In the lab, RuS2 (Pa-3) shows a volume of 14.72 Å³/atom (diffraction). pyrite-type ruthenium disulfide (Pa-3, No. 205) was studied in GGA-PBEsol, where its average volume per atom equals 14 Å³/atom. In experiments on unstrained CaF2 (Fm-3m), the volume is 13.58 Å³/atom (diffraction). Within PET-OMat-S+D3(BJ) (machine-learned potential), fluorite calcium fluoride (biaxial ε∥ = -2.4%, (001) plane) is found to have an average volume per atom of 13 Å³/atom. MgZn2O3 (P3m1, No. 156) (biaxial ε∥ = +0.75%, (0001) plane) was studied in r2SCAN meta-GGA, where its average volume per atom equals 12 Å³/atom. Within PET-OMAD-S (machine-learned potential), tin(II) iodide (P4_2/mnm, No. 136) is found to have an average volume per atom of 42 Å³/atom. Within PET-OMAD-S (machine-learned potential), Cu3Mg3P4 (P-43m) is found to have an average volume per atom of 17 Å³/atom. Within PET-OMAD-S (machine-learned potential), CdMg3SSe3 (R3m) is found to have an average volume per atom of 26 Å³/atom. Within DFT-LDA, Si2GeSn (P-4m2) (+2.4% biaxial strain in the (001) plane) is found to have an average volume per atom of 24 Å³/atom. Within MACE-MPA-0 (machine-learned potential), HfNb2TiC4 (C2/m, No. 12) (biaxial ε∥ = -1.5%, (100) plane) is found to have an average volume per atom of 11 Å³/atom. Ti3Zn (Pmm2, No. 25) (biaxial ε∥ = +0.75%, (001) plane) was studied in GGA-PBEsol, where its average volume per atom equals 16 Å³/atom. Within GGA-PBEsol, TiTa (R-3m, No. 166) is found to have an average volume per atom of 17 Å³/atom. As measured, unstrained ZnO (P63mc) has a volume of 11.90 Å³/atom (293 K, diffraction). Within PW91, wurtzite ZnO (P63mc) (+2% uniaxial strain along [1-100]) is found to have an average volume per atom of 12 Å³/atom. Ga2TeSe (P-6m2, No. 187) (under 3 GPa pressure) was studied in PBE+D3(BJ), where its average volume per atom equals 25 Å³/atom. When YTl3 (Pm-3m) is measured, the volume is 25.71 Å³/atom (diffraction). Within GGA-PBEsol, AuCu3-type YTl3 (Pm-3m) is found to have an average volume per atom of 26 Å³/atom. Within optB88-vdW, ZrRuN2 (R-3m, No. 166) (-1.5% strain applied along the [11-20] axis) is found to have an average volume per atom of 11 Å³/atom. Within PET-OMAD-S (machine-learned potential), MgCd5As4 (P-42m) is found to have an average volume per atom of 25 Å³/atom. hexagonal Laves phase HfCr2 was studied in WC, where its average volume per atom equals 14 Å³/atom.